tetragonal TaCdNO2 in P4mm was studied in HISS+SOC, where its average volume per atom equals 13.0 Å3/atom.
Hf4Ti2SiGe3 in Amm2 (+2.4% uniaxial strain along [100]) was studied in r²SCAN+D3(BJ), where its average volume per atom equals 17.6 Å3/atom.
rhombohedral ZnAgSeH in R-3m was studied in r²SCAN, where its average volume per atom equals 16.8 Å3/atom.
hexagonal Bi2FeZr6 in P-62m was studied in WC, where its average volume per atom equals 21.4 Å3/atom.
Within PET-OMat-S (machine-learned potential), orthorhombic NbRb3Se2Te2 in Fmm2 is found to have an average volume per atom of 42.1 Å3/atom.
Within r²SCAN, cubic NbFeSr2O6 in Fm-3m is found to have an average volume per atom of 12.6 Å3/atom.
orthorhombic In3As2Sb in Immm (+2% biaxial strain parallel to (001)) was studied in HISS, where its average volume per atom equals 24.8 Å3/atom.
Within r²SCAN, tetragonal PbCsBr3 (-3% strain applied along the [001] axis) is found to have an average volume per atom of 40.3 Å3/atom. Measurements on unstrained PbCsBr3 (Pnma) find a volume of 39.83 Å³/atom (diffraction).
Within LDA, cinnabar (HgS) (-1.5% biaxial strain parallel to (11-20)) is found to have an average volume per atom of 20.9 Å3/atom. In experiments on unstrained HgS (P3221), the volume is 23.55 Å³/atom (diffraction).
C2H8FN4O4P in Cc (-1% uniaxial strain along [001]) was studied in rVV10, where its average volume per atom equals 9.3 Å3/atom. In the lab, unstrained C2H8FN4O4P (Cc) shows a volume of 9.40 Å³/atom (120 K, diffraction).
Within r²SCAN, hexagonal CuCsSe in P63/mmc is found to have an average volume per atom of 28.5 Å3/atom.
Within PBEsol+SOC, UBC in Cmcm (+1.6% biaxial strain in the (001) plane) is found to have an average volume per atom of 11.7 Å3/atom.
trigonal Hg5MgS3Te3 in P3m1 was studied in PET-OMAD-S (machine-learned potential), where its average volume per atom equals 29.5 Å3/atom.
Within r²SCAN, Sr2AuCd3 in Imm2 is found to have an average volume per atom of 28.5 Å3/atom.
tetragonal CBrN in I4mm (at 2 GPa) was studied in HSE06+D3, where its average volume per atom equals 22.4 Å3/atom.
monoclinic Ag2CuFr3As2 in C2/m was studied in HSE06, where its average volume per atom equals 34.6 Å3/atom.
Within PBEsol, cubic Hg3SnS4 in P-43m (+1% biaxial strain parallel to (001)) is found to have an average volume per atom of 27.2 Å3/atom.
triclinic NaIBr6 in P-1 was studied in r²SCAN, where its average volume per atom equals 40.0 Å3/atom.
orthorhombic ordered Si0.5Ge0.375Sn0.125 in Amm2 (at 2 GPa) was studied in r²SCAN, where its average volume per atom equals 22.2 Å3/atom.
Within HSE06, tetragonal W3Si2 in P4/mbm (-1% biaxial strain parallel to (001)) is found to have an average volume per atom of 14.1 Å3/atom.
tetragonal SnTiSr3O7 in I4mm was studied in rigid-ion Morse (force field), where its average volume per atom equals 13.8 Å3/atom.
IrSi in P21/c (-1.2% biaxial strain in the (001) plane) was studied in HSE06, where its average volume per atom equals 13.4 Å3/atom. Experiment gives unstrained IrSi (Pnma) a volume of 13.99 Å³/atom (diffraction).
trigonal SnLaTe3 in P-31m was studied in HSE06+D3, where its average volume per atom equals 39.2 Å3/atom.
Mn3SnGe2 in P6/mmm was studied in LDA, where its average volume per atom equals 14.9 Å3/atom.